Simulation summary

1. Ti3Nb3Au2 (space group R32): PET-OMat-S (machine-learned potential) elastic constant C44 86.73 GPa, Poisson's ratio (Hill average) 0.310, longitudinal speed of sound in a polycrystal 5.007 km/s, transverse speed of sound in a polycrystal 2.629 km/s, elastic Debye temperature 338.1 K
2. orthorhombic CsPbBr3 (space group Pnma), +2% uniaxial strain along [001]: HSE06 calculated smallest direct gap 3.894 eV
3. ZrNi2Sn (space group Fm-3m, No. 225): PET-OMat-S (machine-learned potential) volume 15.6 Å³/atom [experiment: volume = 15.45 Å³/atom (diffraction)]
4. In4Bi (space group P-3m1): PBEsol (remark: without LO-TO splitting) highest zone-center phonon 113 cm-1
5. ordered Ge1.5Si1.5N4 (space group P-6, No. 174): PET-OMAD-S (machine-learned potential) elastic constant C44 67.38 GPa, Poisson's ratio (Hill average) 0.310, Vickers hardness (empirical estimate) 13.42 GPa, longitudinal speed of sound in a polycrystal 8.640 km/s, transverse speed of sound in a polycrystal 4.537 km/s, elastic Debye temperature 671.6 K
6. YMnIn (space group C2/m, No. 12): PET-OMat-S (machine-learned potential) shear modulus (Hill average) 24.74 GPa, Young's modulus (Hill average) 66.57 GPa, Poisson's ratio (Hill average) 0.345, longitudinal speed of sound in a polycrystal 3.964 km/s, transverse speed of sound in a polycrystal 1.926 km/s, elastic Debye temperature 231.8 K
7. Cu3Ag2In (space group C2, No. 5): optPBE-vdW formation energy 0.06 eV/atom
8. SrHOCl (space group P63mc, No. 186), (11-20) in-plane biaxial strain of +1.5%: r²SCAN energy relative to the unstrained cell 1.432 meV/atom, mean in-plane stress, positive in tension 0.979 GPa
9. Fr2PtF6 (space group Fm-3m, No. 225), fixed Fr2NiF6 cell: MN12-SX onset of strong absorption (10 per μm) 7.659 eV, reflectance at 589 nm 4.772 %, refractive index at 589 nm 1.559, extinction coefficient at 589 nm 0.000, refractive index at 193 nm 1.744, extinction coefficient at 193 nm 0.000
10. magnesium metaborate (space group I4/m, No. 87): PBEsol electron effective mass 0.60 m_e
11. ordered Ba0.5Sr0.5Ga3Al0.5In0.5 (space group Imm2, No. 44), (010) in-plane biaxial strain of +1%: PBEsol (remark: doubtful) density of states within about 0.4 eV of the Fermi level 0.298 states/eV per atom, energy relative to the unstrained cell 1.008 meV/atom
12. CaMnSb2 (space group P4/nmm, No. 129), (001) in-plane biaxial strain of +3%: PBEsol largest spin moment on one atom 3.482 μB, energy relative to the unstrained cell 14.05 meV/atom, mean in-plane stress, positive in tension 2.988 GPa
13. Fe2AsCl (space group R3m, No. 160): PBEsol formation energy 0.05 eV/atom
14. TaNiGa (space group F-43m): HSE06 calculated band gap 0.48 eV
15. MnFeCoNi (space group I-4m2), at 12 GPa: PBEsol+DMFT largest lasting moment of a d shell in the paramagnet 1.543 μB, largest instantaneous moment of a d shell 2.480 μB, mass enhancement of the quasiparticles 2.565
16. HfScIr2 (space group P42/mmc, No. 131): vdW-DF3-opt2 (remark: doubtful: the cells may differ in a second way, such as a distortion that only some of them made, so their differences needn't come from the stated change) density of states within about 0.4 eV of the Fermi level 0.698 states/eV per atom